Formula  Symmetry  System  Theory  Remark  Result  experimental value
CaZn2Ga2N4  Cm  -  PBEsol+D3  -  formation energy -0.74 eV per atom  -
Sr2PdO4  Cmmm  -  SCAN+rVV10  -  mean electron effective mass 1.64 electron masses  -
AsNO  Cc  same cell size and shape as PNO  HSE06  -  lowest optical phonon at the zone centre (negative if imaginary) 223.9 cm⁻¹  -
In5As4Sb  R3m  -  vdW-DF3-opt2  doubtful: it includes the strain energy of another functional's geometry  formation energy -0.16 eV per atom  -
ordered Cs0.5Rb0.5LiSe  P4mm  same cell size and shape as CsRbLi2S2  evGW0@PBEsol  -  calculated smallest direct gap 4.183 eV  -
LaLuNi6Cu4  P6/mmm  -  N12  -  volume 13.9 Å³ per atom  -
manganese(II) metasilicate (MnSiO3)  R-3  -0.8% (0001) biaxial strain  rigid-ion Morse (force field)  -  lowest optical phonon at the zone centre (negative if imaginary) 167.6 cm⁻¹  -
TiPdGe  P-62m  uniaxial strain ∥ [11-20]: -1%  HSE06  -  volume 15.4 Å³ per atom  unstrained TiPdGe (P-62m): volume = 15.52 Å³/atom (293 K, diffraction)
Be2RuH6  Fm-3m  -  EV93  -  hole mass (harmonic mean over directions) 0.496 m_e  -
ordered Sn0.5Ge0.2Si0.3  Imm2  -2.4% biaxial strain parallel to (100), zero out-of-plane strain  HISS  -  energy relative to the unstrained cell 17.21 meV/atom; mean in-plane stress, positive in tension -4.448 GPa  -
Ba2CuO2F  R-3m  -  PET-OMAD-S (machine-learned potential)  -  bulk modulus 52 GPa  -
BaPdZnGa  R3m  -  PET-MAD-S 1.6 (machine-learned potential)  -  shear modulus (Hill average) 20.07 GPa; Young's modulus (Hill average) 53.57 GPa; elastic constant C11 106.0 GPa; elastic constant C12 59.97 GPa; elastic constant C13 24.65 GPa; elastic constant C33 75.16 GPa  -
In7Sn2  P-31m  +1.6% (11-20) biaxial strain  AM05  -  density of states within about 0.2 eV of the Fermi level 0.449 states/eV per atom; energy relative to the unstrained cell 3.149 meV/atom; mean in-plane stress, positive in tension 1.290 GPa  -
ordered HfSe1.5Te0.5  P3m1  -  HSE06+D3(BJ)  -  bulk modulus 40 GPa  -
Y3IrCu2Al3  P-62m  -  PET-OMat-S (machine-learned potential)  -  lowest optical phonon at the zone centre (negative if imaginary) 93.57 cm⁻¹  -
SrNiAuCd  R3m  +4.5% (11-20) biaxial strain  HSE06  doubtful  energy relative to the unstrained cell 19.47 meV/atom  -